Calculated properties

hexagonal intermetallic Zr₅ZnPb₃ [P6₃/mcm] was studied in LAK, where its density of states within about 0.4 eV of the Fermi energy equals 0.638 states/eV per atom.

a monoclinic intermetallic Ba₄SrAu(010) slab [P2₁/m] (16.7-Å-thick slab) was studied in HSE06 (remark: doubtful: it includes the strain energy of another functional's geometry), where its surface energy γ equals 0.30 J/m2.

Within WC, a tetragonal YCuOSe(100) slab [P4/nmm] (7.7-Å-thick slab) is found to have a theoretical band gap of 1.06 eV. In experiments on bulk YCuOSe (P4/nmm), the optical gap is 2.58 eV (polycrystal, bulk sample).

A Hg_Cu center in tetragonal CuBS₂ [I-42d] (on 1 of 8 sublattice sites) was studied in PBEsol, where its theoretical widest band gap in the vicinity of the Fermi level equals 1.377 eV and its theoretical electronic gap between occupied and empty levels equals 0.000 eV. As measured, undoped CuBS2 (I-42d) has a band gap of 3.61 eV (powder, UV-Vis diffuse reflectance).